NaBaTiBiO6 [F-43m, No. 216] | BLYP | computed band gap: 0.78 eV
CsLuCl2Br2 [R3m, No. 160] | HSE06@PBE | computed band gap: 5.46 eV
D019 MoCo3 [P63/mmc], +0.5% biaxial strain in the (0001) plane | PBEsol+DMFT | computed band gap: 0.00 eV
C3S (Ca3SiO5) [I4/mcm, No. 140] | rev-vdW-DF2 | computed band gap: 4.17 eV
MnAlB [C2/m, No. 12], +3.6% biaxial strain in the (001) plane | hybrid DFT (HSE06) | computed band gap: 0.65 eV
fct CoPt, +4.5% biaxial strain in the (001) plane | PBEsol+SOC | computed band gap: 0.00 eV [experimental value: unstrained CoPt (phase not stated): band gap 0 eV (metallic, no gap)]
Si4CSn3 [Pmm2, No. 25] | AM05 | computed band gap: 0.00 eV
GaAsS4 [I-4, No. 82] | hybrid DFT (HSE06) | computed band gap: 3.05 eV
CdSnO2 [Pmm2, No. 25], at 16 GPa | PBEsol+D3(BJ) | computed band gap: 0.00 eV
W2Ru3Ni [Cm, No. 8], +2.4% biaxial strain in the (100) plane, other dimensions held | DFT (PBEsol) | computed band gap: 0.00 eV
dimercury diiodide (HgI) [I4/mmm, No. 139] | GW (G₀W₀@HSE06) | computed band gap: 3.18 eV [experimental value: band gap 2.37 eV (at 300 K, by optical absorption, on a single crystal)]
In2Ga3AlAs6 [C2, No. 5], C2 order with 36% unlike pairs | hybrid DFT (HSE06) | computed band gap: 1.09 eV
tetragonal lanthanum orthovanadate [I4_1/amd, No. 141] | DFT (PBEsol) | computed band gap: 3.00 eV [experimental value: LaVO4 (P21/c): optical gap 3.4 eV (roughly, from a Tauc plot that assumes an indirect gap, at room temperature, by diffuse reflectance, on a polycrystal)]
CuAu2AgIn2 [R3m, No. 160] | BLYP | computed band gap: 0.00 eV
C4H5N3O2 [P1, No. 1], at 1 GPa | DFT (LDA) | computed band gap: 2.01 eV
Na2CdSiSeS3 [Cmc21] | mBJ | computed band gap: 3.62 eV
La2FeTe [R-3m, No. 166] | PBEsol+SOC | computed band gap: 0.00 eV
MgZnS2 [P-4m2, No. 115], +0.75% biaxial strain in the (001) plane | hybrid DFT (HSE06) | computed band gap: 3.72 eV
Sc2O3 [R-3] | HSEsol | computed band gap: 5.87 eV [experimental value: Sc2O3 (Ia-3): band gap 5.7 eV]
InB3P3As [Cm], at 4 GPa | hybrid DFT (HSE06) (remark: doubtful) | computed band gap: 0.46 eV
Cs2Ba2STe2 [C2/m, No. 12] | CAM-B3LYP | computed band gap: 5.41 eV
KSnAs [P6_3mc, No. 186], +1% biaxial strain in the (10-10) plane | GW (G₀W₀@PBEsol) | computed band gap: 0.47 eV [experimental value: unstrained KSnAs (P63mc): band gap 0.65 eV (powder, diffuse reflectance)]
Lu5Se4S [I4/mmm, No. 139], -1% biaxial strain in the (001) plane | hybrid DFT (HSE06) | computed band gap: 0.00 eV
LuHI2 [P6_3/mmc, No. 194], +1.6% uniaxial strain along [11-20] | r2SCAN+D3(BJ) | computed band gap: 3.19 eV
TiNb3S8 [P-3m1, No. 164] | DFT (LDA) | computed band gap: 0.00 eV
HfTiS3Se [Pm, No. 6] | HSE06+D3 | computed band gap: 0.75 eV
Cu2CdSnS2Se2 [Fmm2, No. 42] | optB88-vdW (remark: doubtful: the gap is so narrow that the bands may be crossed or inverted) | computed band gap: 0.04 eV
WMoO6, sheet, +2% biaxial strain in its plane | PBE0@PBE | computed band gap: 3.95 eV
BaBe2CdB2O6F2 [P-3, No. 147], on the lattice of BaBe2ZnB2O6F2 | hybrid DFT (HSE06) | computed band gap: 6.62 eV
CaCdPH [P63mc] | RS-DDH | computed band gap: 1.84 eV
Co3Pt4Cu5 [P3m1, No. 156], +1.5% uniaxial strain along [11-20] | HISS | computed band gap: 0.00 eV
Nb4SiC5 [R3m, No. 160] | LAK | computed band gap: 0.00 eV